Compound; Symmetry; Functional; Volume per atom [Å3/atom]; experiment
wurtzite CdS; P63mc; r2SCAN+D3(BJ)-ATM; 25.1; volume 25.12 Å³/atom (diffraction)
RhPt2Ni; P3m1; PET-OMat-S (machine-learned potential); 14.3; -